Simulation summary

HSE06+D3(BJ) gives C7H12Cl6N6O6 [C2] a computed VBM–CBM gap of 5.62 eV.
DFT (PBEsol) gives In2Al3PAs4 [Imm2] (remark: without LO-TO splitting) a highest phonon wavenumber at q = 0 (without LO–TO splitting) of 392 1/cm.
DFT (r2SCAN) predicts that α-bismuth iron oxide ((11-20) plane strained biaxially by -2%) has a mean atomic volume of 12.1 Å^3/atom. Experimentally, unstrained BiFeO3 (R3c) has a volume of 12.47 Å³/atom (295 K, diffraction).
hybrid DFT (HSE06) predicts that FeCoGa [P63/mmc] has a computed VBM–CBM gap of 0.00 eV.
DFT (r2SCAN) predicts that Sc3AsSeS [Imm2] ((001) plane strained biaxially by -1.5%) has a density of states within about 0.2 eV of the Fermi energy of 0.436 states/eV per atom, an energy relative to the unstrained structure of 5.281 meV per atom and an average in-plane stress (tensile positive) of -2.988 GPa.
r2SCAN+D3(BJ) gives ordered C2Te0.5S2.5 [Pc] (P = 2 GPa) a density of 3.068 g/cm³, an average nearest-neighbor distance of 1.665 Å and an average first-shell bond length around the Te site of 2.031 Å.
DFT (r2SCAN) gives InB3P3As [Cm] ((001) plane strained biaxially by -0.5%) a density of states within about 0.2 eV of the Fermi energy of 0.035 states/eV per atom, an energy relative to the unstrained structure of 0.593 meV per atom and an average in-plane stress (tensile positive) of -1.070 GPa.
r2SCAN+D3(BJ) predicts that C2H6Br5SeTa [Cmc21] (P = 2 GPa) has a mean atomic volume of 17.5 Å^3/atom.
PET-MAD-S 1.6 (machine-learned potential) gives Pb2SiTeSe3 [P21/m] a mean atomic volume of 30.1 Å^3/atom.
DFT (PBEsol) gives MgTiTe2 [P63/mmc] (at the lattice parameters of MgZrTe2) a C44 of 34.75 GPa, a Hill-averaged Poisson ratio of 0.252, a polycrystalline longitudinal elastic wave velocity vl of 4.069 km s⁻¹, a vt (polycrystal) of 2.344 km s⁻¹ and a Debye temperature from elastic wave velocities of 266.3 K.
MACE-MPA-0 (machine-learned potential) predicts that TiPd2Co [P4/mmm] has a compression modulus of 186 GPa.
optB88-vdW gives VWFe4 [F-43m] (remark: doubtful) a magnetic moment per atom of 0.77 μ_B/atom.
PET-OMat-S (machine-learned potential) predicts that SrVMnP2 [I-4m2] has a lowest optical phonon frequency at Γ (imaginary shown as negative) of 111.7 1/cm.
DD-RSH-CAM gives AsFCl2 [Cm] a computed Eg (direct) of 6.420 eV.
hybrid DFT (HSE06) gives Ga4Al3P2As5 [Imm2] a mean atomic volume of 22.1 Å^3/atom.
optPBE-vdW gives SrMnIrAs2 [F222] (uniaxially strained by +0.8% along [001]) a density of states within about 0.4 eV of the Fermi energy of 0.529 states/eV per atom, a maximum site-projected spin moment of 2.710 μ_B, an energy relative to the unstrained structure of 0.103 meV per atom and a uniaxial tensile stress (negative in compression) of 0.340 GPa.
PBEsol0 gives SnGeSc4Te8 [R3m] a computed Eg (direct) of 1.761 eV.
DFT (r2SCAN) gives La4Al3In [C2/m] a density of states within about 0.2 eV of the Fermi energy of 0.469 states/eV per atom, a Hill shear modulus of 34.28 GPa, a modulus of elasticity (Hill average) of 84.93 GPa, a Hill-averaged Poisson ratio of 0.239, a polycrystalline longitudinal elastic wave velocity vl of 4.194 km s⁻¹ and a vt (polycrystal) of 2.456 km s⁻¹.
DFT (r2SCAN) gives CoPt2Ni9 [P-3m1] (+0.5% biaxial strain in the (0001) plane) a density of states within about 0.4 eV of the Fermi energy of 0.908 states/eV per atom, a spin polarisation near the Fermi level of -66.14 %, a maximum site-projected spin moment of 2.013 μ_B, an energy relative to the unstrained structure of 0.785 meV per atom and an average in-plane stress (tensile positive) of 2.185 GPa.
PET-OMat-S (machine-learned potential) predicts that CrCo2Ge [P4/mmm] has a mean atomic volume of 11.8 Å^3/atom.
MS1 predicts that Zr2Ta2NbCo [C2/m] (uniaxially strained by +2% along [001]) has a density of states within about 0.2 eV of the Fermi energy of 0.731 states/eV per atom.
hybrid DFT (HSE06) gives Sn2CdO3 [P21/m] a computed Eg (direct) of 0.723 eV.
DFT (r2SCAN) gives Ta2CrWN2 [P21/m] a density of 14.69 g/cm³, an average nearest-neighbor distance of 2.148 Å, a cell parameter a of 6.083 Å, a unit-cell parameter b of 3.047 Å, a lattice parameter c of 7.630 Å and a β (conventional cell) of 90.32 deg.
DFT (PBEsol) gives TaMoCo4Al2 [P4/mmm] ((001) plane strained biaxially by -1.5%) a lattice strain Δd/d0 of the (001) planes of 2.329 %.